CdNiO2 (space group R-3m, #166); MACE-MPA-0 (machine-learned potential); elastic stiffness c44: 78.56 GPa; Poisson's ratio (Voigt–Reuss–Hill average): 0.300; longitudinal sound velocity v_l (polycrystalline): 6.198 km/s; aggregate shear-wave velocity V_S: 3.312 km/s; θ_D^el: 489.0 K
NbSe5Ta (space group Cm, #8), -3% uniaxial deformation along [001]; HSE06@PBE; computed bandgap: 1.0 eV
trigonal elemental selenium; r2SCAN+D3(BJ); unit-cell edge length c: 5.022 Å; mass density: 4.857 g/cm³; mean NN distance: 2.384 Å; d_min(Se–first shell): 2.384 Å; longest Se bond length in the first coordination shell: 2.384 Å; vs lab value: a = 4.364, c = 4.959 Å (trigonal A8, 298 K), density 4.79 g/cm³ (metallic, 298 K)
TaNbCN (space group P63mc), +1.6% biaxial strain in the (0001) plane, other dimensions held; GGA-PBEsol; computed bandgap: 0.0 eV
Hf5Sr (space group P2/m, #10); PET-OMAD-S (machine-learned potential); average volume per atom: 24 Å³ per atom
GePdY (space group F-43m, #216); r²SCAN; DOS near E_F (about ±0.2 eV): 1.014 states/eV per atom; mean Fermi velocity ⟨v_F⟩: 2.984 10⁵ m/s
Co3Ge2Nb3Si (space group P-62m, #189), -3% equibiaxial strain in (10-10); DFT-LDA; DOS near E_F (about ±0.2 eV): 0.858 states/eV per atom; largest local magnetic moment (spin contribution): 0.000 μ_B
OSSn2, sheet, -1% in-plane biaxial strain; HSE06@PBE (remark: doubtful); ionization potential (IP): 5.4 eV
CdS2Zn (space group P3m1, #156), -0.5% equibiaxial strain in (0001); mBJ; electron effective mass m*: 0.27 m₀
WMoO6 (space group P4/mmm); MACE-MPA-0 (machine-learned potential) (remark: without LO-TO splitting); highest Γ-point phonon frequency: 832 cm^-1
In4SSeTe2 (space group Fmm2, #42), (010)-plane biaxial strain: +2%, cell clamped out of plane; GGA-PBEsol; energy relative to the unstrained structure: 3.994 meV per atom; mean in-plane stress (negative in compression): 1.298 GPa
HfNbSe8Zr2 (space group R3m, #160), at 4 GPa; GGA-PBEsol; computed bandgap: 0.0 eV
FeLi2MnO4 (space group I-4m2, #119), +2% uniaxial deformation along [110]; GGA-PBE; average strain perpendicular to the loading direction: -0.426 %
antiperovskite AlLa3N, at 1 GPa; PET-MAD-S 1.6 (machine-learned potential); lowest zone-center optical phonon frequency (negative if imaginary): 59.95 cm^-1
Ge6PbSn (space group P3m1, #156), +2.25% equibiaxial strain in (0001); r²SCAN (remark: doubtful); energy relative to the unstrained structure: 10.47 meV per atom
BiO3Ru (space group R3c, #161), -0.75% uniaxial deformation along [0001]; GGA-PBE; DOS near E_F (about ±0.2 eV): 0.682 states/eV per atom; energy relative to the unstrained structure: 0.274 meV per atom; uniaxial stress (tension positive): -0.754 GPa
MoB2 (space group P63/mmc); rSCAN; DOS near E_F (about ±0.4 eV): 0.274 states/eV per atom
CGeSiSn (space group P3m1, #156); GGA-PBEsol; average volume per atom: 18 Å³ per atom
Fe3GaC (space group Pm-3m); MACE-MPA-0 (machine-learned potential); lowest zone-center optical phonon frequency (negative if imaginary): 138.6 cm^-1
AlAsIn2Sb2 (space group Imm2, #44), +3.6% equibiaxial strain in (100); PBE+D4; average volume per atom: 32 Å³ per atom
GaInSe2, sheet; HSE06@PBE (remark: doubtful); CBM depth below vacuum: 4.4 eV
PbS2V (space group P6_3/mmc, #194), -2% equibiaxial strain in (11-20); r²SCAN; length of lattice vector a: 3.236 Å; unit-cell edge length c: 17.02 Å; mass density: 6.836 g/cm³; mean NN distance: 2.463 Å; d_min(Pb–first shell): 2.846 Å; longest Pb bond length in the first coordination shell: 3.308 Å
Mg3O5Zn2 (space group R-3m, #166), +1.5% uniaxial deformation along [0001]; SevenNet-l3i5 (machine-learned potential); energy relative to the unstrained structure: 1.642 meV per atom; uniaxial stress (tension positive): 3.607 GPa
europium dihydride (space group Pnma, #62), +0.75% equibiaxial strain in (001); SevenNet-l3i5+D3(BJ) (machine-learned potential); energy relative to the unstrained structure: 0.369 meV per atom; mean in-plane stress (negative in compression): 0.602 GPa
H4MgCdO4, sheet, +1% biaxial strain in its plane; DFT-LDA; CBM depth below vacuum: 1.9 eV
BAlNSb (space group Pmc21); RPBE (remark: doubtful: it includes the strain energy of another functional's geometry); formation energy from the elements: 0.0 eV/atom
hcp metallic lithium, -1% uniaxial deformation along [11-20]; r2SCAN+rVV10; average volume per atom: 21 Å³ per atom; vs lab value: unstrained Li (P63/mmc): volume 21.34 Å³/atom (78 K, diffraction)
Ga2SSe3Tl2 (space group P3m1, #156); PBE+D3(BJ); length of lattice vector a: 3.914 Å; unit-cell edge length c: 16.05 Å; mass density: 6.376 g/cm³; mean NN distance: 2.573 Å; d_min(Ga–first shell): 2.521 Å; longest Ga bond length in the first coordination shell: 2.634 Å
C2Ge4Si3Sn3 (space group Pmm2, #25); r²SCAN; DOS near E_F (about ±0.4 eV): 0.111 states/eV per atom
BaCaNb2O6 (space group P4/mmm, #123); r²SCAN; length of lattice vector a: 4.052 Å; unit-cell edge length c: 8.074 Å; mass density: 5.752 g/cm³; mean NN distance: 2.175 Å; d_min(O–first shell): 1.971 Å; longest O bond length in the first coordination shell: 2.066 Å
NbO5Ta (space group P2_1/m, #11); r²SCAN; computed bandgap: 2.6 eV
AsBiF2N2, sheet; HSE06+D3(BJ); CBM depth below vacuum: 3.2 eV